When (C₃AsN₃F₈)₃(C₃AsN₃IF₇) (P1) is calculated with rev-vdW-DF2, the cell volume per atom is 14 Å^3/atom.
When Ca3GeO5 (P4/ncc) is calculated with r²SCAN+rVV10, the cell volume per atom is 14 Å^3/atom.
We ran r²SCAN on Zr₈Al (I4/mmm) and found that its cell volume per atom is 22 Å^3/atom.
When La₂AgPO₂ (C2/m) is calculated with r²SCAN, the cell volume per atom is 23 Å^3/atom.
When wurtzite-derived Zn₂SbN₃ is calculated with HSEsol, the cell volume per atom is 13 Å^3/atom.
When Ba₃Pt₇Au₈ (Cmmm) is calculated with r²SCAN, the cell volume per atom is 21 Å^3/atom.
When Ti₄Re₃Pd (P4/mmm) is calculated with r²SCAN, the cell volume per atom is 15 Å^3/atom.
We ran r²SCAN on Cu₃CdPd₁₂S₇ (R3m) and found that its cell volume per atom is 16 Å^3/atom.
When BaCa₆O(PO₄)₄ (R3̄m) is calculated with r²SCAN, the cell volume per atom is 13 Å^3/atom. Measurements on BaCa6O(PO4)4 (C2/m) find a volume of 13.06 Å³/atom (294 K, diffraction).
When Zr5C4N (I4/m) is calculated with r²SCAN, the cell volume per atom is 13 Å^3/atom.
When Cu₄Al₃ (R3̄) is calculated with r²SCAN, the cell volume per atom is 13 Å^3/atom.
We ran r²SCAN on ScNbCo2Si2 (Pmn21) and found that its cell volume per atom is 14 Å^3/atom.
When MgAl₂Te₄ (I4̄2m) is calculated with r²SCAN+rVV10, the cell volume per atom is 32 Å^3/atom.
When LaAg₃O₄ (Pm3̄n) is calculated with r²SCAN, the cell volume per atom is 14 Å^3/atom.
We ran r²SCAN on W2Au (Cmme) and found that its cell volume per atom is 16 Å^3/atom.
When Mo₃SeF₂₄ (Fm3̄m) is calculated with r²SCAN+D3, the cell volume per atom is 18 Å^3/atom.